rhombohedral magnesium niobium oxide (Mg3Nb2O8) (R-3m) by DFT-r2SCAN => density 4.133 g/cm3, mean NN distance 1.907 Å, lattice parameter a 6.089 Å, c-axis length 14.52 Å, mean bond length at the Nb site for 4-fold coordination 1.859 Å
hexagonal zinc aluminum boride (ZnAl2B6) (P6/mmm) by TM => DOS within ~0.2 eV of EF 0.101 states/eV per atom
YLu5WO12 (P1) by DFT-r2SCAN => formation energy -3.61 eV/atom
hexagonal niobium boride (NbB4) (P6_3/mmc) by DFT-PBEsol => volume 8.7 Å³/atom
tetragonal intermetallic Ti4RuCu3 (P4mm) by DFT-r2SCAN => formation energy -0.17 eV/atom
cubic intermetallic RhSn2 (Fm-3m), (001) biaxial strain, ε = +1% by N12 => volume 21.2 Å³/atom; vs measured: unstrained RhSn2 (I4/mcm): volume = 19.37 Å³/atom (diffraction)
trigonal hafnium ruthenium iodide (HfRuI6) (P-31m) by LDA+SOC => computed band-gap energy 0.95 eV
monoclinic cesium thallium indium oxide (Cs3Tl2InO6) (C2/m) by MACE-MPA-0+D3(BJ) (machine-learned potential) => formation energy -1.32 eV/atom
rhombohedral intermetallic YTi2 (R-3m) by DFT-PBEsol (remark: doubtful) => ωp ∥ c 2.991 eV
monoclinic Cu2RbCsBrCl3 (Cm) by DFT-HSE06 => volume 29.5 Å³/atom
Ga4Ge2TeSe (I-4) by DFT-HSE06 => formation energy -0.29 eV/atom
rhombohedral intermetallic Ba2Cd3Ag (R-3m), using the Ba2Mg3Ag cell parameters by DFT-r2SCAN => mean NN distance 3.382 Å, ⟨d⟩ from the Cd site to its 6 NNs 3.213 Å
trigonal yttrium iron sulfide (YFe2S3) (P-3m1) by DFT-PBEsol (remark: not the ground state) => net magnetic moment μ 1.16 μ_B/atom
monoclinic nickel tungsten boride (NiW3B4) (Cm), +3.6% [100]/[010] shear strain by MACE-MPA-0 (machine-learned potential) => energy relative to the unstrained structure 6.004 meV atom⁻¹, shear stress component 5.397 GPa
cubic intermetallic ScZrW4 (F-43m) by DFT-PBEsol => volume 18.0 Å³/atom
tetragonal intermetallic CaIr2Al3 (P4/mmm) by DFT-HSE06 => formation energy -0.79 eV/atom
rhombohedral barium strontium oxide (BaSr3O3) (R3m) by DFT-PBEsol => volume 26.9 Å³/atom
Ba2TiSnS6 (R-3) by DFT-HSE06 => formation energy -1.43 eV/atom
orthorhombic cesium hafnium selenide (Cs2HfSe3) (Cmcm) by TASK (remark: doubtful) => orientationally averaged effective hole mass (harmonic average) 0.609 m_0
orthorhombic iridium palladium oxide (IrPdO4) (Cmmm), (001) biaxial strain, ε = +0.75% by DFT-r2SCAN => lattice parameter a 6.407 Å, cell parameter along the b axis 6.423 Å, c-axis length 3.167 Å, density 9.240 g/cm3, mean NN distance 1.957 Å, shortest bond length from Pd to its first coordination sphere 2.000 Å
trigonal In2Ga4P3Bi3 (P3m1) by DFT-PBEsol => elastic tensor component C33 97.01 GPa, elastic tensor component C44 19.45 GPa, Poisson's ratio (Voigt–Reuss–Hill average) 0.317, longitudinal sound velocity vl (polycrystalline) 3.600 km s⁻¹, polycrystalline transverse sound velocity 1.865 km s⁻¹, Debye temperature (elastic) 206.2 K
rhombohedral AlSiTe (R-3m) by rVV10 => K0 35 GPa
rhombohedral Sn2Pb3S3Se2 (R3m) by OFR2 => formation energy -0.56 eV/atom
HgIn2PbBr4 (C2/m) by DFT-PBEsol => computed band-gap energy 0.93 eV